crystal, symmetry, case, functional, remark, result, expt.
Se4O9, R-3, -2% biaxial strain in the (0001) plane, HSE06+D3(BJ), -, calculated Eg (direct) 3.584 eV, -
ZrNbCu2Si4, P4mm, -, HSE06 hybrid DFT, -, DOS near EF (about ±0.2 eV) 0.145 states/eV per atom, -
FeAu, P4/nmm, -, GGA-PBEsol, -, crystal density 14.68 g/cm³; average nearest-neighbor distance 2.550 Å; cell length a 2.998 Å; cell length c 6.361 Å; mean bond length between the Fe site and its 13 nearest neighbours 2.709 Å, -
Rh2ZnGe, P4/mmm, -, r2SCAN meta-GGA, -, resistivity ρ at 300 K 18.1 micro-ohm cm, -
CsCl-type ruthenium monosilicide, -, +3.38% shear strain between [110] and [001], HSE06 hybrid DFT, -, calculated band gap Eg 0.00 eV, unstrained RuSi (P213): band gap 0.26 eV (electrical transport)
AgGeSeS2, C2/m, +3% biaxial strain in the (001) plane, rVV10, without LO-TO splitting, highest phonon wavenumber at q = 0 (without LO–TO splitting) 362 cm⁻¹, -
B2NP, P-4m2, +3% biaxial strain in the (110) plane, PET-OMat-S (machine-learned potential), without LO-TO splitting, highest phonon wavenumber at q = 0 (without LO–TO splitting) 909 cm⁻¹, -
HfTa2Nb2, C2/m, -, r2SCAN meta-GGA, without LO-TO splitting, highest phonon wavenumber at q = 0 (without LO–TO splitting) 162 cm⁻¹, -
ordered In0.25Ga0.75P, Pm, -, GW (G0W0@r2SCAN), -, calculated band gap Eg 1.98 eV, -
CdHg2SeTe2, I-4m2, -, PBEsol+SOC, -, B0 45 GPa, -
Cu2CdGeTe4, I-42m, -0.8% uniaxial strain along [001], r2SCAN meta-GGA, -, cell length a 6.201 Å; cell length c 11.90 Å; crystal density 5.970 g/cm³; average nearest-neighbor distance 2.612 Å; minimum first-shell distance around Cu 2.570 Å; d_max from Cu to its first coordination shell 2.570 Å, "unstrained Cu2CdGeTe4 (I-42m): a = 6.13 Å; unstrained Cu2CdGeTe4 (stannite, I-42m): density 6.12 g/cm³ (300 K, X-ray)"
InAl4P4As, R3m, -2% uniaxial strain along [1-100], r2SCAN meta-GGA, -, mean strain normal to the load axis 0.517 %, -
Ag3CuCl4, I-42m, "+3.6% biaxial strain in the (100) plane, other dimensions held", PBEsol+U, -, calculated Eg (direct) 1.079 eV, -
MnCo2Al, Fm-3m, +1.6% biaxial strain in the (001) plane, r2SCAN meta-GGA, -, crystal density 7.196 g/cm³; average nearest-neighbor distance 2.465 Å; minimum first-shell distance around Al 2.465 Å; d_max from Al to its first coordination shell 2.465 Å; relative change in the (001) interplanar spacing -1.544 %, -
Sr2Cd3O5, Cmmm, -, r2SCAN+rVV10, -, V/N 15.6 Å3/atom, -
Sc2YAl2N5, R3m, -1.5% biaxial strain in the (0001) plane, PET-OMat-S+D3(BJ) (machine-learned potential), -, lowest ω_opt(Γ) (< 0 if imaginary) 114.5 cm⁻¹, -